First-principles data

Calculations on CdLaLiP₂ (Pmmm, orthorhombic) with r²SCAN yield a calculated bandgap energy of 0.00 eV.
Calculations on NiIrTi₂Si₂ (P2₁/m, monoclinic) with RPBE yield a calculated bandgap energy of 0.00 eV.
Experiment gives unstrained SnMn3C (Pm-3m) a band gap of 0 eV (a metal, no gap). With GGA-PBE, we obtain for SnMn₃C (Pm3̄m, cubic) (+1% (001) biaxial strain) a calculated bandgap energy of 0.00 eV.
With HSE06@PBE, we obtain for AlInPAs (R3m, rhombohedral) a calculated bandgap energy of 1.58 eV.
Measurements on GaP0.5As0.5 (alloy, F-43m) find a band gap of 2.05 eV. Calculations on Ga₂PAs (R3m, rhombohedral) (R3m ordered phase, 25% dissimilar pairs) with HSE yield a calculated bandgap energy of 1.66 eV.
With GGA-PBE, we obtain for AlGaIn₂O₆ (Cm, monoclinic) a calculated bandgap energy of 1.30 eV.
When PbS (Fm-3m) is measured, the band gap is 0.42 eV (300 K). With rSCAN, we obtain for galena (PbS) a calculated bandgap energy of 0.65 eV.
Calculations on ZrEuC₄ (C2/m, monoclinic) with r²SCAN yield a calculated bandgap energy of 0.00 eV.
With HSE06@PBE, we obtain for InRbH₄ (I4̄m2, tetragonal) a calculated bandgap energy of 4.40 eV.
With PBE+U, we obtain for Ba2SrTi3O9 (Cm) (-0.5% biaxial strain in the (001) plane) (remark: doubtful) a calculated bandgap energy of 2.06 eV.
When SnS2 (hexagonal, P-3m1) is measured, the band gap is 2.3 eV. With LDA, we obtain for SnS2 (I-42d) a calculated bandgap energy of 1.42 eV.
Measurements on unstrained CaI2 (P-3m1) find a band gap of 6.0 eV. Calculations on CaI₂ (Pnnm, orthorhombic) (+0.8% [010] uniaxial strain) with HSE06@PBE yield a calculated bandgap energy of 4.60 eV.
Calculations on SnNbS₄ (C2/m, monoclinic) with GGA-PBE yield a calculated bandgap energy of 0.00 eV.
Calculations on GeScSbSe2Te2 (I-4m2) (-1.2% uniaxial strain along [001]) with GGA-PBE yield a calculated bandgap energy of 0.00 eV.
With r²SCAN, we obtain for Co₄GeSi₃ (R3, rhombohedral) (-2.4% (101̄0) biaxial strain) a calculated bandgap energy of 0.00 eV.
Calculations on PHF₂ (P2₁2₁2₁, orthorhombic) (+1% (001) biaxial strain) with LDA yield a calculated bandgap energy of 2.99 eV.